| formula | symmetry | system | theory | remark | result | lab value |
|---|---|---|---|---|---|---|
| hexagonal SnTa | P6_3/mmc, no. 194 | - | LDA (VWN) | - | D(E) averaged from about 0.2 eV below to about 0.2 eV above EF 1.139 states/eV per atom; average Fermi velocity 2.960 10⁵ m/s | - |
| orthorhombic Al10Fe2Tb | Cmcm, no. 63 | - | DFT-PBE | - | a-axis lattice constant 8.936 Å; cell length b 10.13 Å; lattice parameter c 8.983 Å | a = 8.963, b = 10.149, c = 9.013 Å (295 K, X-ray diffraction, on the paper's own axes) |
| ReMn5Pt2 | Amm2 | - | revPBE | doubtful | D(E) averaged from about 0.2 eV below to about 0.2 eV above EF 0.540 states/eV per atom | - |
| trigonal CdGe2I6 | P-3m1, no. 164 | - | DFT (LDA) | - | hole effective mass mh* harmonically averaged over directions 0.978 m₀ | - |
| hexagonal MgCuO2 | P-6m2, no. 187 | - | SevenNet-0 (machine-learned potential) | doubtful: it includes the strain energy of another functional's geometry | formation enthalpy -1.33 eV per atom | - |
| 3C-GeC | - | - | PBE+D3(BJ) | - | orientationally averaged electronic relative permittivity εr,∞ 7.912; mean long-wavelength refractive index 2.813; signed birefringence (nε − nω) 0.000 | - |
| hexagonal LiNaSO4 | P6_3, no. 173 | - | DFT (r2SCAN) | - | hole effective mass mh* harmonically averaged over directions 3.178 m₀ | - |
| monoclinic TaScO4 | Pc, no. 7 | P = 3 GPa | DFT-PBEsol | - | static relative permittivity 21.4 | - |